When ZrS₂Br₂ in C2/m (under biaxial strain of +2% in the (001) plane, other dimensions fixed) is calculated with HSE06+D3, the mean distance to the closest neighbouring atom is 2.427 Å, the min. S–1NN distance is 2.038 Å and the distance from sulfur to the furthest atom in its first coordination sphere is 2.038 Å. We ran rev-vdW-DF2 on SiC in P6̄m2 (remark: doubtful: two programs disagree under rev-vdW-DF2) and found that its κL along the c axis at 300 K is 4.815 W/(m K). In experiments on SiC (6H, P63mc), the thermal conductivity is 273 W/(m K) (single crystal, along c, 300 K, semi-insulating). When PbN₃Cl in P2₁/m is calculated with PBEsol, the cell volume per atom is 16.7 Å³ per atom. We ran LDA on W₃Ge in P4/mmm and found that its calculated Eg is 0.00 eV. When K₃Cd₂Cl₇ in I4/mmm is calculated with r²SCAN+rVV10, the E_f is -1.85 eV per atom. When RhPt₃ in Pm3̄m is calculated with PBEsol, the E_f is -0.01 eV per atom. When Na3AlP2 in Ibam is calculated with r²SCAN+D3(BJ)-ATM, the cell volume per atom is 21.7 Å³ per atom. Experimentally, it has a volume of 22.63 Å³/atom (diffraction). When BaPtWO6 in P312 is calculated with HSE06, the calculated direct gap Eg,dir is 3.380 eV. We ran HSE06 on SrAgCuGe₂ in I4̄m2 and found that its E_f is -0.33 eV per atom. We ran PBEsol on pyrite-type PbO₂ in Pa3̄ and found that its lowest zone-centre optic mode frequency (negative when imaginary) is -34.77 cm^-1. We ran HSE06 on Ti3S5Se in Cm (on the lattice of Ge3S5Se) and found that its calculated Eg is 0.42 eV. When MgYInSiO₆ in R3 is calculated with LDA, the electron band mass is 0.39 m_0. We ran DD-RSH-CAM on CaZrGeO₅ in C2/c ((001)-plane biaxial strain: +1.6%) and found that its calculated Eg is 7.30 eV. When Pb₂HfOS₃ in Immm is calculated with AM05 (remark: without LO-TO splitting), the highest phonon wavenumber at q = 0 (without LO–TO splitting) is 512 cm^-1. We ran r²SCAN+D3(BJ)-ATM on ZrGe₂O₆ in P3̄1m and found that its lowest zone-centre optic mode frequency (negative when imaginary) is 182.3 cm^-1, its average high-frequency dielectric constant is 4.266, its long-wavelength index of refraction (isotropic average) is 2.066 and its birefringence n∥ − n⊥ relative to the optic axis is 0.003. We ran r²SCAN-L on In₂Al₃P₄As in R3m and found that its cell volume per atom is 22.9 Å³ per atom.